Simulation summary

Q: What does GW (G0W0 from r2SCAN) give for Al4InSb5 (Imm2)?
A: The calculated smallest direct gap is 1.747 eV.

Task: estimate the r2SCAN+D3(BJ) result for CCl2F2 (CFC-12) (Fdd2) (at 2 GPa).
Answer: volume 17 Å³/atom

Q: What does PBEsol give for In3MgBa (I-4m2) ([100] axis strained uniaxially by -1.5%)?
A: The volume is 28 Å³/atom.

Task: estimate the r2SCAN+rVV10 result for MoCr2Se4Te2 (P3m1) (at 1.5 GPa) (remark: not the ground state; doubtful).
Answer: lattice constant a 3.297 Å, lattice constant c 20.00 Å, density 6.801 g/cm³, mean distance to the nearest neighbour 2.519 Å, shortest distance from Se to its first shell of neighbours 2.436 Å and longest distance from Se to its first shell of neighbours 2.438 Å

Task: estimate the PBEsol result for Tl3Lu (Pm-3m) (remark: doubtful).
Answer: density of states within about 0.2 eV of the Fermi level 0.458 states/eV per atom

Q: What does B3LYP give for PtLaSbO6 (P312) (-1.6% (10-10) biaxial strain)?
A: The calculated smallest direct gap is 4.606 eV.

Task: estimate the LDA result for cubic perovskite STO (+4.5% [001]/[110] shear strain).
Answer: hole mass (harmonic mean over directions) 1.195 m_e, energy relative to the unstrained cell 8.624 meV/atom and shear stress 5.345 GPa

Q: What does HSE06 give for GaLaN2 (P3121)?
A: The mean electron effective mass is 0.77 m_e.

Task: estimate the LAK result for Zn4MgO5 (Immm).
Answer: calculated smallest direct gap 2.264 eV
In the lab, Zn0.8Mg0.2O (alloy, Fm-3m) shows a smallest direct gap of 4.73 eV (film, abstract says band gap).

Q: What does PBEsol give for GaCrB2O6 (R-3) ([0001] axis strained uniaxially by +1.5%)?
A: The volume is 9 Å³/atom.

Task: estimate the PBEsol result for K4Cs2I5Br (Amm2).
Answer: calculated band gap 3.8 eV

Q: What does PET-MAD-S 1.6 (machine-learned potential) give for Hf3SnC2 (P63/mmc)?
A: The volume is 16 Å³/atom.

Q: What does PET-OMat-S (machine-learned potential) give for ZrRu2Sn (Fm-3m)?
A: The volume is 17 Å³/atom.

Task: estimate the SevenNet-0 (machine-learned potential) result for AlFeV7Ta3 (P3m1) (remark: without LO-TO splitting).
Answer: highest zone-center phonon frequency 243 cm-1

Q: What does r²SCAN give for Pd4ZrHf3Ge4 (Pm) (+1% (001) biaxial strain)?
A: The calculated band gap is 0.0 eV.

Q: What does r²SCAN give for GaInPd2ScLa (P21/m)?
A: The density is 7.540 g/cm³, the mean distance to the nearest neighbour is 2.739 Å, the lattice constant a is 7.070 Å, the lattice constant b is 4.508 Å, the lattice constant c is 8.045 Å and the β of the conventional cell is 93.33 °.

Task: estimate the PBEsol+DMFT result for FePSe (Immm) (cell parameters taken from TiPSe).
Answer: calculated band gap 0.0 eV

Task: estimate the PBEsol result for CoFeMn14 (P4/mmm).
Answer: density of states within about 0.4 eV of the Fermi level 1.466 states/eV per atom and largest spin moment on one atom 0.002 μB

Task: estimate the HSE06+D3 result for Te2Se (R3m) (at 0.5 GPa).
Answer: lattice constant a 4.021 Å, lattice constant c 19.27 Å, density 6.171 g/cm³, mean distance to the nearest neighbour 2.864 Å, shortest distance from Se to its first shell of neighbours 2.810 Å and longest distance from Se to its first shell of neighbours 2.810 Å

Task: estimate the LDA result for AlAuCo (F-43m) (remark: not the ground state; doubtful: it includes the strain energy of another functional's geometry).
Answer: formation energy 0.2 eV/atom

Task: estimate the WC result for TlAgSr2 (P21/m) (remark: doubtful: it relaxed to a cell whose proportions differ from the given one's by over 8%).
Answer: volume 32 Å³/atom

Task: estimate the MACE-MPA-0 (machine-learned potential) result for AgCo4 (R-3m).
Answer: lowest optical phonon at the zone centre (negative if imaginary) 55.98 cm⁻¹

Task: estimate the r2SCAN+rVV10 result for Re3TaTi (Fmm2) (at 20 GPa).
Answer: density of states within about 0.2 eV of the Fermi level 0.537 states/eV per atom

Task: estimate the PBEsol result for FeNa2H4 (Fmmm) (ferromagnetic alignment).
Answer: lattice constant a 4.818 Å, lattice constant b 4.819 Å, lattice constant c 11.23 Å, density 2.696 g/cm³ and mean distance to the nearest neighbour 1.857 Å

Q: What does SevenNet-l3i5 (machine-learned potential) give for AgRbCs4O2Se (P4/mmm)?
A: The elastic constant C44 is 3.87 GPa, the Poisson's ratio (Hill average) is 0.345, the longitudinal speed of sound in a polycrystal is 2.656 km/s, the transverse speed of sound in a polycrystal is 1.291 km/s and the elastic Debye temperature is 128.4 K.

Q: What does rVV10 give for C4Cl3CoO4Pb (R3) (cell parameters taken from C4Cl3CoO4Ge)?
A: The mean electron effective mass is 1.77 m_e.

Q: What does LAK give for SrBa2I6 (P-62m) (under uniaxial strain of +1.6% in the [11-20] direction, other dimensions fixed)?
A: The calculated smallest direct gap is 3.337 eV.

Task: estimate the r2SCAN+rVV10 result for GeBiSbSe4 (Pm) (Pm chemical order, 56% hetero-pairs).
Answer: volume 27 Å³/atom

Task: estimate the SevenNet-0+D3(BJ) (machine-learned potential) result for C8H10BrNO (P-1).
Answer: volume 9 Å³/atom
When C8H10BrNO (P-1) is measured, the volume is 10.09 Å³/atom (295 K, diffraction).

Task: estimate the non-SCC DFTB (tight binding) result for SiO2 (P6322) (-2.4% uniaxial strain along [11-20], other dimensions held) (remark: doubtful: the cells may differ in a second way, such as a distortion that only some of them made, so their differences needn't come from the stated change).
Answer: energy relative to the unstrained cell 1.784 meV/atom and uniaxial stress, positive in tension -1.668 GPa

Task: estimate the r2SCAN+D3(BJ) result for Xe (xenon) (Im-3m).
Answer: energy relative to the hcp structure 7.92 meV/atom

Q: What does LAK give for YGaBr6 (Fm-3m)?
A: The formation energy is -1.4 eV/atom.